Simulation summary

B-type O3Sc2 (C2/m), at 300 K by DFT (r2SCAN) -> phonon thermal conductivity 6.1 W/m·K, phonon thermal conductivity of the isotopically pure crystal 6.1 W/m·K, κL at 100 nm grain size 4.8 W/m·K, thermal diffusivity of the lattice 2.2 mm²/s, isochoric heat capacity per unit volume 2.84 MJ/(m³ K), heat-capacity-weighted relative anharmonic linewidth (% of phonon frequency) 2.7; vs experiment: O3Sc2 (Ia-3): thermal conductivity = 16.5 W/(m K) (undoped)
N8SiTi7 (Fm-3m), at 600 K by DFT (r2SCAN) -> third-order force as a percentage of the second-order force for classical thermal displacements 19, percentage of the inverse lifetime of heat-carrying phonons due to four-phonon collisions 7
La2CuP2O (C2/m), at 300 K by DFT (r2SCAN) -> phonon thermal conductivity 4.7 W/m·K, phonon thermal conductivity of the isotopically pure crystal 4.7 W/m·K, κL at 100 nm grain size 3.1 W/m·K, thermal diffusivity of the lattice 2.5 mm²/s, isochoric heat capacity per unit volume 1.87 MJ/(m³ K), heat-capacity-weighted relative anharmonic linewidth (% of phonon frequency) 1.6
α′-Ag3In (Pm-3m) by DFT (r2SCAN) -> Raman scattering efficiency S of the strongest mode 0 ×10⁻⁹ per cm per sr, total Raman scattering efficiency S 0 ×10⁻⁹ per cm per sr
GeO8Si3 (P3_221), conduction electrons by HSE06 with spin–orbit coupling -> S (900 K, doping 1e+18 cm⁻³) -555 μV K⁻¹, S (900 K, doping 1e+19 cm⁻³) -358 μV K⁻¹, S (900 K, doping 1e+20 cm⁻³) -173 μV K⁻¹
Ba3Sn2 (P4_32_12), at 600 K by DFT (r2SCAN) -> upper cut-off frequency enclosing 50% of the integrated spectral thermal conductivity κ(ω) 25 cm-1, upper cut-off frequency enclosing 90% of the integrated spectral thermal conductivity κ(ω) 64 cm-1
chalcopyrite GeN2Zn by DFT (r2SCAN) -> ion-clamped dielectric constant 5.62, ε_ionic 4.47, refractive index 2.37, birefringence magnitude 0.011, normal-incidence reflectance below the band gap 0.165, electronic polarizability 6.56 Å³ per formula unit; vs experiment: GeN2Zn (alloy, P63mc): refractive index = 2.35 (film, at 632.8 nm, rutile prism coupling)
NaO6PuSr2 (P2_1/c), at 300 K by DFT (r2SCAN) -> κ_lat (a axis) 2.4 W/m·K, κL,b 2.1 W/m·K, κ_lat (c axis) 2.2 W/m·K
AuBa2O6Sc (Fm-3m), at 300 K by DFT (r2SCAN) -> phonon thermal conductivity 7.1 W/m·K, phonon thermal conductivity of the isotopically pure crystal 7.1 W/m·K, κL at 100 nm grain size 4.6 W/m·K, thermal diffusivity of the lattice 2.9 mm²/s, isochoric heat capacity per unit volume 2.48 MJ/(m³ K), heat-capacity-weighted relative anharmonic linewidth (% of phonon frequency) 1.8
Ge2O7SrTi (C2) by hybrid DFT (HSE06) -> ion-clamped dielectric constant 3.68, refractive index 1.92, birefringence magnitude 0.044, normal-incidence reflectance below the band gap 0.099, electronic polarizability 15.9 Å³ per formula unit
GeHgSe (Pmn2_1) by HSE06 with spin–orbit coupling -> c-axis Seebeck coefficient αc (undoped, T = 300 K) -61 μV K⁻¹, c-axis Seebeck coefficient αc (undoped, T = 600 K) -58 μV K⁻¹, c-axis Seebeck coefficient αc (undoped, T = 900 K) -71 μV K⁻¹
ramsdellite MnO2 (Pnma), at 600 K by r2SCAN+U -> median mean free path of heat-carrying phonons 34 nm, median vg (heat carriers) 4.1 km/s, median τph (heat carriers) 7.4 ps
MnInAlS4 (I-4) by DFT (r2SCAN) -> root-mean-square displacement of Mn along one axis at 298 K 0.115 Å, root-mean-square displacement of In along one axis at 298 K 0.109 Å, root-mean-square displacement of Al along one axis at 298 K 0.099 Å, root-mean-square displacement of S along one axis at 298 K 0.107 Å
Ba2O5Y2 (C2/m), conduction electrons by HSE06 with spin–orbit coupling -> S (300 K, doping 1e+18 cm⁻³) -508 μV K⁻¹, S (300 K, doping 1e+19 cm⁻³) -312 μV K⁻¹, S (300 K, doping 1e+20 cm⁻³) -134 μV K⁻¹, S (300 K, doping 1e+21 cm⁻³) -36 μV K⁻¹
monoclinic Br6K2Te (P2_1/c) by r2SCAN+rVV10 -> specific heat cv at 298 K 0.320 J g⁻¹ K⁻¹
As2BaMg (Fmm2) by r2SCAN with spin–orbit coupling (remark: The undoped crystal's own electrons and holes change the coefficient by 10 μV/K or more up to 10²⁰ per cm³ at 300 K, up to 10²¹ at 600 K and up to 10²¹ at 900 K, and the second set's often at heavier doping and lower temperature too. Those values, of which some even have their sign reversed, hang on the gap, and on giving electrons and holes the same relaxation time. r2SCAN usually makes a gap too narrow. HSE06 gives these bands a gap of 0.12 eV) -> c-axis Seebeck coefficient αc (undoped, T = 300 K) -112 μV K⁻¹, c-axis Seebeck coefficient αc (undoped, T = 600 K) -104 μV K⁻¹, c-axis Seebeck coefficient αc (undoped, T = 900 K) -112 μV K⁻¹
AlInMgSe4 (I-4), at 300 K by r2SCAN+rVV10 -> upper cut-off frequency enclosing 50% of the integrated spectral thermal conductivity κ(ω) 34 cm-1, upper cut-off frequency enclosing 90% of the integrated spectral thermal conductivity κ(ω) 66 cm-1
Cu2CdGeSe4 (Pc), holes by r2SCAN with spin–orbit coupling (remark: The undoped crystal's own electrons and holes change the coefficient by 10 μV/K or more up to 10¹⁸ per cm³ at 300 K, up to 10¹⁹ at 600 K and up to 10²⁰ at 900 K, and the second set's often at heavier doping and lower temperature too. Those values, of which some even have their sign reversed, hang on the gap, and on giving electrons and holes the same relaxation time. r2SCAN usually makes a gap too narrow. HSE06 gives these bands a gap of 0.85 eV) -> peak τ-scaled power factor σS²/τ at room temperature under the constraint abs(S) ≥ 100 μV K⁻¹ 5.8 ×10¹⁰ W/(m K² s)
BaClNO3 (Pnma) by DFT (r2SCAN) -> specific heat cv at 298 K 0.458 J g⁻¹ K⁻¹
KMnP (P4/nmm), at 300 K by DFT (r2SCAN) -> median mean free path of heat-carrying phonons 48 nm, median vg (heat carriers) 2.8 km/s, median τph (heat carriers) 16 ps
C12H12Br2CdN2O2 (P-1), hole transport by r2SCAN with spin–orbit coupling (remark: The holes are so heavy that they may hop rather than move in bands, which the calculation assumes) -> S (300 K, doping 1e+18 cm⁻³) 705 μV K⁻¹, S (300 K, doping 1e+19 cm⁻³) 507 μV K⁻¹, S (300 K, doping 1e+20 cm⁻³) 309 μV K⁻¹, S (300 K, doping 1e+21 cm⁻³) 123 μV K⁻¹
SrB2S4 (P21/c), at 600 K by DFT (r2SCAN) -> κ_lat (a axis) 0.96 W/m·K, κL,b 1.3 W/m·K, κ_lat (c axis) 1.6 W/m·K
F6NiPt (R-3) by PBEsol+U -> maximum polar-mode LO frequency ωLO 634 cm-1
Cl10K4ORu2 (I4/mmm) by r2SCAN+rVV10 and r2SCAN -> average longitudinal optical (LO) phonon energy 18 meV